| Formula | Case | Functional | Remark | Calculated band gap Eg [eV] | lab value |
|---|---|---|---|---|---|
| FeSi-type ruthenium monosilicide | at 3 GPa | GW (G₀W₀@PBE) | doubtful: the step to a band edge, which was taken from another method's bands, may not hold here | 0.36 | RuSi (P213) at ambient pressure: band gap = 0.26 eV (electrical transport) |